Calculated properties

r²SCAN run on IrCr2SbO8 (Cmmm) (remark: doubtful) finished: average volume per atom = 10.5 Å³ per atom
r2SCAN+rVV10+SOC run on CCl3F3Ge (C2/m), +2% uniaxial strain along [100] finished: average volume per atom = 21.2 Å³ per atom
r²SCAN run on rhombohedral CoNi3GeSi3 (R3), +1.5% biaxial strain in the (0001) plane finished: average volume per atom = 11.5 Å³ per atom
LDA run on tetragonal SrCrPO2 (P4/mmm), at 4 GPa finished: average volume per atom = 13.0 Å³ per atom
LDA run on cubic HfMnRhGe (F-43m) finished: average volume per atom = 13.9 Å³ per atom
HSE06+D3 run on monoclinic Ba2SOCl2 (C2) finished: average volume per atom = 28.3 Å³ per atom
r2SCAN+rVV10 run on tetragonal Fe5Sn (P4/mmm) finished: average volume per atom = 13.2 Å³ per atom
r²SCAN run on Be3CdHg3S7 (R3m) finished: average volume per atom = 20.6 Å³ per atom
r²SCAN run on rhombohedral Ge3Sn4C3 (R3m), at 5 GPa finished: average volume per atom = 18.1 Å³ per atom
r²SCAN run on tetragonal Ti2WGe2 (P4/mbm) finished: average volume per atom = 15.5 Å³ per atom
SevenNet-0+D3(BJ) (machine-learned potential) run on orthorhombic C5BCl2MnO5 (Fdd2), at 2 GPa finished: average volume per atom = 14.6 Å³ per atom; vs experimental value: C5BCl2MnO5 (Fdd2) at ambient pressure: volume = 17.30 Å³/atom (173 K, diffraction)
PET-OMAD-S (machine-learned potential) run on rhombohedral Pb2Zn3S5 (R3m) finished: average volume per atom = 24.1 Å³ per atom
r²SCAN run on CuAl2PSe2 (I-4m2) finished: average volume per atom = 21.2 Å³ per atom
MS-PBEl run on ZrPt6Ag (P4/mmm), -2.4% biaxial strain in the (001) plane finished: average volume per atom = 15.3 Å³ per atom
MACE-MPA-0 (machine-learned potential) run on SrSn2NiF8 (P2/m) finished: average volume per atom = 17.6 Å³ per atom
GGA-PBEsol run on monoclinic HfWO5 (C2/m), Cm order with 71% unlike pairs finished: average volume per atom = 14.0 Å³ per atom